First-principles data

Q: What does HSE06 give for sodium lutetium sulfide [R-3m] (remark: doubtful: it includes the strain energy of another functional's geometry)?
A: The ΔHf is -2.00 eV per atom.

Q: What does PBEsol give for ordered Na1.25Li0.75O [P-43m]?
A: The ΔHf is -1.35 eV per atom.

Task: estimate the r2SCAN+D3(BJ) result for PtS2Cl2 [C2/m].
Answer: ΔHf -0.55 eV per atom

Q: What does PBEsol give for YbIn2Sb2 [P-3m1]?
A: The ΔHf is -0.27 eV per atom.

Task: estimate the N12 result for Ge3Te4 [R-3m] (remark: doubtful: it includes the strain energy of another functional's geometry).
Answer: ΔHf -0.04 eV per atom

Task: estimate the PBEsol result for Sc2Cu3Ga [R-3m].
Answer: ΔHf -0.37 eV per atom

Task: estimate the TM result for Ag5Cu [P4/mmm].
Answer: ΔHf 0.04 eV per atom

Q: What does RPA@r2SCAN give for LaFeSi3 [I4mm]?
A: The ΔHf is -0.49 eV per atom.

Task: estimate the r2SCAN+SOC result for CsNa2SbSe3S [Cm].
Answer: ΔHf -0.97 eV per atom

Task: estimate the PET-OMAD-S+D3(BJ) (machine-learned potential) result for ordered AuSeBr0.75Cl0.25 [P1].
Answer: ΔHf -0.13 eV per atom

Q: What does PET-OMat-S (machine-learned potential) give for BeZnSeTe [P3m1]?
A: The ΔHf is -0.56 eV per atom.

Q: What does r2SCAN give for ScHfN2 [R-3m]?
A: The ΔHf is -2.12 eV per atom.

Q: What does HSE06 give for BeZnPbTe3 [Cc]?
A: The ΔHf is -0.40 eV per atom.

Task: estimate the rev-vdW-DF2 result for TiSn3S3Se5 [P3m1] (remark: doubtful: it includes the strain energy of another functional's geometry).
Answer: ΔHf -0.54 eV per atom

Task: estimate the SevenNet-l3i5 (machine-learned potential) result for BeNa2I3Br [Cm].
Answer: ΔHf -1.15 eV per atom

Task: estimate the MS-PBEl result for D019 Ti3In [P63/mmc].
Answer: ΔHf -0.19 eV per atom

Q: What does r2SCAN-L give for Fe2NiGa [F-43m]?
A: The ΔHf is -0.19 eV per atom.

Task: estimate the RPA@r2SCAN result for CaB2SiS6 [P1].
Answer: ΔHf -1.04 eV per atom

Task: estimate the SCAN+rVV10 result for A15 Nb3Sn [Pm-3n].
Answer: ΔHf -0.27 eV per atom
In the lab, NbSn0.3333 (alloy, Pm-3n) shows a formation enthalpy of -21.59 kJ/mol (298 K, Knudsen effusion mass spectrometry at high temperature).

Task: estimate the r2SCAN result for LiGeP [R3m].
Answer: ΔHf -0.37 eV per atom

Task: estimate the r2SCAN+SOC result for Ag5Sn [R32].
Answer: ΔHf 0.02 eV per atom

Q: What does SevenNet-0 (machine-learned potential) give for ordered Sr0.5Ca0.5FBr [P-1]?
A: The ΔHf is -3.05 eV per atom.

Q: What does HSE06 give for ordered NbAs0.25P0.75 [Cm]?
A: The ΔHf is -1.10 eV per atom.

Task: estimate the r2SCAN+D3(BJ) result for Mg5S3Se2 [I-4m2] (remark: doubtful: it includes the strain energy of another functional's geometry).
Answer: ΔHf -1.61 eV per atom

Q: What does optB88-vdW give for Ta2Al3In [Fmmm]?
A: The ΔHf is 0.08 eV per atom.

Q: What does PBEsol give for CoNiGe4 [R-3m]?
A: The ΔHf is -0.23 eV per atom.

Task: estimate the GAM result for ordered AlAs0.4Sb0.6 [Imm2].
Answer: ΔHf 0.31 eV per atom

Task: estimate the SCAN+rVV10 result for HgGa4As4Se [R3m].
Answer: ΔHf -0.32 eV per atom

Q: What does HSE06 give for ordered Ga0.25Al0.75Sb0.25As0.75 [Pmm2]?
A: The ΔHf is -0.50 eV per atom.

Task: estimate the AM05 result for ordered In0.625Al0.375P [R3m] (remark: doubtful: it includes the strain energy of another functional's geometry).
Answer: ΔHf -0.30 eV per atom

Task: estimate the r2SCAN result for Ba2Bi2O2S3 [C2/m].
Answer: ΔHf -1.73 eV per atom

Task: estimate the TM result for W3TiSe4Te4 [Pmm2] (remark: doubtful: it includes the strain energy of another functional's geometry).
Answer: ΔHf -0.46 eV per atom